Calculated properties

At the DFT-r2SCAN level, tetragonal V4Co5Sb5 [I-4] (+2% biaxial strain in the (100) plane, other dimensions held) (remark: doubtful) shows an electron effective mass of 1.24 electron masses.
At the DFT-PBEsol level, cubic Rb2MgZnF6 [Fm-3m] (remark: without LO-TO splitting) shows a highest zone-center phonon of 476 cm⁻¹.
According to HSE06+D3, SbSeBr [P63mc] (on the lattice of SbSeCl) has an elastic constant C33 of 36.29 GPa, an elastic constant C44 of 10.83 GPa and a Poisson's ratio (Hill average) of 0.283.
At the DFT-r2SCAN level, orthorhombic Ga2SbPAs2 [Imm2] (on the lattice of Ga2AlPAs2) shows a mean distance to the nearest neighbour of 2.339 Å and a mean distance from the Sb site to its 4 nearest neighbours of 2.657 Å.
According to MACE-MPA-0 (machine-learned potential), cubic Fe4Ga3Si [Im-3m] (remark: without LO-TO splitting) has a highest zone-center phonon of 315 cm⁻¹.
At the SevenNet-0 (machine-learned potential) level, rhombohedral BaIrGa2 [R-3m] shows an elastic Debye temperature of 144.3 K.
According to DFT-HSE06, HfTiPt9In [I4/mmm] has a calculated band gap of 0.0 eV.
According to HISS, Ru5Ni3 [Im-3m] has a density of states within about 0.2 eV of the Fermi level of 0.397 states/eV per atom, a spin polarisation near the Fermi level of 34.65 % and a largest spin moment on one atom of 1.810 μB.
According to DFT-r2SCAN, tetragonal Ni4Cu3Zn [I4/mmm] (-2.4% biaxial strain in the (100) plane) has an energy relative to the unstrained cell of 16.28 meV/atom and a mean in-plane stress, positive in tension of -10.28 GPa.
At the HISS level, rhombohedral Mg4Pt2PdZn [R-3m] shows a calculated band gap of 0.0 eV.
According to AM05, tetragonal NbMoW2Ru4Co8 [I4mm] has a calculated band gap of 0.0 eV.
At the vdW-DF2 level, tetragonal ZrCoGe2 [P4/nmm] shows a formation energy of -0.3 eV per atom.
According to DFT-PBEsol, tetragonal BaCaCuZn4Ge3 [P-4m2] (-1.5% biaxial strain in the (001) plane) has a volume of 19 Å³ per atom.
At the DFT-PBEsol level, rhombohedral BaBiO3 [R-3] (-3% uniaxial strain along [0001]) shows a volume of 16 Å³ per atom. Experiment gives unstrained BaBiO3 (R-3) a volume of 16.58 Å³/atom (diffraction).
At the DFT-PBEsol level, tetragonal TaW4Mo4 [I4/mmm] shows a density of states within about 0.2 eV of the Fermi level of 0.479 states/eV per atom, a shear modulus (Hill average) of 140.6 GPa, a Young's modulus (Hill average) of 363.7 GPa, an elastic constant C11 of 513.7 GPa, an elastic constant C12 of 184.2 GPa and an elastic constant C13 of 181.9 GPa.
At the r2SCAN+D3(BJ) level, monoclinic HfTiS2Se2 [P2/m] shows a shear modulus (Hill average) of 26.94 GPa, a Young's modulus (Hill average) of 65.63 GPa and a Poisson's ratio (Hill average) of 0.218.
At the PET-OMat-S (machine-learned potential) level, monoclinic ZnMg4Se2Te3 [C2/m] (remark: without LO-TO splitting) shows a highest zone-center phonon of 243 cm⁻¹.
According to DFT-PBEsol, monoclinic Sn6S5 [C2/m] has a density of states within about 0.4 eV of the Fermi level of 0.299 states/eV per atom.
According to DFT-r2SCAN, orthorhombic SrCuZnAs2 [F222] (F222 order) has a formation energy of -0.6 eV per atom.
According to B1WC, trigonal Pb2Hg3ZnS6 [P3m1] has a volume of 27 Å³ per atom.
At the EAM (force field) level, tetragonal Ti3Co2Cu [P4/mmm] (+0.75% shear strain between [001] and [100]) shows an energy relative to the unstrained cell of 0.222 meV/atom and a shear stress of 0.658 GPa.
According to DFT-r2SCAN, Zr2Nb3Cr [R-3m] has a density of 7.529 g/cm³, a mean distance to the nearest neighbour of 2.765 Å, a lattice constant a of 5.626 Å, a lattice constant c of 12.39 Å and a mean distance from the Nb site to its 12 nearest neighbours of 2.954 Å.
At the HSE12s level, orthorhombic ScLiAlSn [Pmmm] (on the lattice of ScAgAlSn) shows a bulk modulus of 58 GPa.
According to SOGGA11, Y2CrTeO8 [Cmmm] (remark: doubtful: it includes the strain energy of another functional's geometry) has a formation energy of -1.9 eV per atom.